- SbAlPAs [R3m]: DFT (r2SCAN) (remark: doubtful: it includes the strain energy of another functional's geometry) formation energy -0.14 eV per atom
- AlF₆KRb₂ [Fm3̄m]: DFT (r2SCAN) electron effective mass m* 0.50 m0
- Co₃Ni₃Pt₂ [Pm]: SevenNet-0 (machine-learned potential) volume per atom 12.4 Å3/atom
- InPN2 [P3m1]: DFT (r2SCAN) density of electronic states g(E) within roughly 0.2 eV on either side of the Fermi level 0.208 states/eV per atom, mean Fermi velocity ⟨vF⟩ 5.204 10⁵ m/s
- Ca₄NbS₈Sb [C2/m]: DFT (r2SCAN) volume per atom 24.5 Å3/atom
- NaLiSb2Se4 [Cm]: DFT (PBEsol) crystallographic density Dx 5.035 g/cm^3, mean distance to the closest neighbouring atom 2.646 Å, lattice constant a 5.770 Å, b-axis length 5.735 Å, unit cell dimension c 11.75 Å, β angle of the conventional unit cell 91.79 °
- YPbPS [P4/mmm], +1.2% biaxial strain in the (001) plane: SevenNet-0 (machine-learned potential) lowest Γ-point phonon frequency excluding acoustic modes (imaginary reported as negative) 35.07 cm-1
- C₇GeSi₆ [R3m]: PET-OMat-S (machine-learned potential) bulk modulus 202 GPa
- ordered Sn₀.₃₇₅Si₀.₆₂₅ [Cm], ε_[100] = -3.6%, uniaxial: DFT (PBE) (remark: doubtful) density of electronic states g(E) within roughly 0.4 eV on either side of the Fermi level 0.117 states/eV per atom
- Au₃Cd [Pm3̄m], at 12 gigapascals: DFT (PBE) (remark: without LO-TO splitting) maximum zone-center phonon frequency (no LO-TO splitting) 165 cm-1
- CoMgO₆Ti₂ [R3], ε_[11̄00] = +3.6%, uniaxial: rigid-ion Morse (force field) strain energy 9.790 meV per atom, uniaxial normal stress (compression negative) 7.994 GPa
- ordered Ru₂Ge₀.₅Si₀.₅ [P6̄m2], at 2 gigapascals: DFT (PBEsol) (remark: doubtful) total magnetic moment per atom 0.16 Bohr magnetons per atom
- Na2CO3 [C2/m], +1% biaxial strain in the (010) plane: DFT (r2SCAN) volume per atom 11.3 Å3/atom [measured: unstrained Na2CO3 (C2/m): volume 11.56 Å³/atom (295 K, diffraction)]
- AgLiNbO₆Ta [R3], +2% uniaxial deformation along [11̄00], cell otherwise fixed: DFT (PBE) (remark: doubtful) electron effective mass m* 1.14 m0
- AlGa₂PSb₂ [Imm2], in the Ga₂AlAsSb₂ lattice: DFT (PBE) mean distance to the closest neighbouring atom 2.595 Å, mean bond length between the P site and its 4 nearest neighbours 2.511 Å
- GaNV₂ MAX phase, ε_[0001] = +2%, uniaxial: DFT (PBE) density of electronic states g(E) within roughly 0.2 eV on either side of the Fermi level 0.803 states/eV per atom, strain energy 2.923 meV per atom, uniaxial normal stress (compression negative) 3.722 GPa